At the MACE-MPA-0 (machine-learned potential) level, cubic MnMg7 (Fm-3m, no. 225) (remark: not the ground state) shows a bulk modulus of 43 GPa.

According to PET-OMat-S (machine-learned potential), rhombohedral Zn4SnS5 (R3m, no. 160) has a bulk modulus of 61 GPa.

At the rev-vdW-DF2 level, ZrSSe (P3m1) shows a bulk modulus of 35 GPa.

According to DFT-r2SCAN, rocksalt TlBr has a bulk modulus of 19 GPa. In the lab, TlBr (Pm-3m) shows a bulk modulus of 21.6 GPa.

According to DFT-PBEsol, Pb2HfTiO6 (P4mm) has a bulk modulus of 130 GPa.

According to DFT-PBEsol, monoclinic ZrSiO4 (P2, no. 3) has a bulk modulus of 38 GPa. In the lab, ZrSiO4 (zircon, I41/amd) shows a bulk modulus of 227.98 GPa (single crystal, 298 K, adiabatic, Hill average from single-crystal elastic constants, ultrasonic pulse).

At the Stillinger-Weber (force field) level, Hg4SSe2Te (Amm2) shows a bulk modulus of 52 GPa.

According to DFT-PBE, cubic NbC (on the lattice of NbN) has a bulk modulus of 359 GPa. As measured, NbC (Fm-3m) has a bulk modulus of 307 GPa (initial value from lattice parameter compression, shock-based marker pressure scale, high-pressure X-ray diffraction).

According to SevenNet-l3i5 (machine-learned potential), ZnSnO3 (R32) (started as R32) has a bulk modulus of 151 GPa.

At the DFT-PBE level, B2 AgLa shows a bulk modulus of 51 GPa. Measurements on it find a bulk modulus of 48.9 GPa (270 K, from measured elastic constants).

According to PET-OMAD-S (machine-learned potential), Y3TlZnP4 (P-43m) has a bulk modulus of 43 GPa.

At the DFT-r2SCAN level, Li2In2SeS3 (C2) shows a bulk modulus of 39 GPa.

At the PBE+D3(BJ) level, trigonal Te shows a bulk modulus of 36 GPa. Measurements on it find a bulk modulus of 22 GPa (trigonal).

At the rigid-ion Morse (force field) level, BaSrZr2O6 (R3m) (remark: doubtful) shows a bulk modulus of 181 GPa.

At the SevenNet-0 (machine-learned potential) level, tetragonal GaAl3Sc2N6 (P4mm, no. 99) shows a bulk modulus of 229 GPa.

According to DFT-PBEsol, WCoGe2Si2 (P4/mmm) has a bulk modulus of 186 GPa.

According to PET-MAD-S 1.6 (machine-learned potential), rhombohedral Pb3GeSi6 (R3m, no. 160) has a bulk modulus of 60 GPa.

According to DFT-r2SCAN, chalcopyrite CdSnAs2 (I-42d) has a bulk modulus of 55 GPa.

At the SevenNet-l3i5 (machine-learned potential) level, trigonal Sn4Ag2NiPd (P-3m1, no. 164) shows a bulk modulus of 71 GPa.

According to GFN1-xTB (tight binding), trigonal Bi3TeSe2 (P-3m1, no. 164) has a bulk modulus of 56 GPa.

At the EAM (force field) level, fcc Pd shows a bulk modulus of 195 GPa. Measurements on it find a bulk modulus of 195 GPa (corrected for zero-point effects).

According to MACE-MPA-0+D3(BJ) (machine-learned potential), rhombohedral ordered MgSn0.5Ge0.5O3 (R3, no. 146) has a bulk modulus of 182 GPa.

At the SevenNet-l3i5+D3(BJ) (machine-learned potential) level, monoclinic Al2GaIn3Sb6 (Cm, no. 8) shows a bulk modulus of 44 GPa.

At the DFT-PBE level, face-centered cubic Au shows a bulk modulus of 139 GPa. Experiment gives it a bulk modulus of 171 GPa (isothermal).

At the MACE-MPA-0 (machine-learned potential) level, monoclinic CoMnB2 (P2_1/m, no. 11) (remark: not the ground state) shows a bulk modulus of 215 GPa.

According to MACE-MPA-0+D3(BJ) (machine-learned potential), Zn2HfSnO6 (R3) has a bulk modulus of 145 GPa.

According to r²SCAN+D4, B3 BeS has a bulk modulus of 100 GPa. As measured, BeS (F-43m) has a bulk modulus of 105 GPa.

At the PW91 level, cubic AlP (on the lattice of GaP) shows a bulk modulus of 77 GPa. Experimentally, unstrained AlP (F-43m) has a bulk modulus of 95 GPa.

At the PET-OMat-S (machine-learned potential) level, Ca6BiPbN2 (Fm-3m) shows a bulk modulus of 53 GPa.

According to DFT-PBEsol, monoclinic ZnCdMgO3 (Cm, no. 8) has a bulk modulus of 121 GPa.

At the PBE+D3(BJ) level, trigonal PtSnS4 (P-3m1, no. 164) shows a bulk modulus of 46 GPa.

According to MACE-MPA-0 (machine-learned potential), tetragonal Ca2SrPBi (P4/mmm, no. 123) has a bulk modulus of 30 GPa.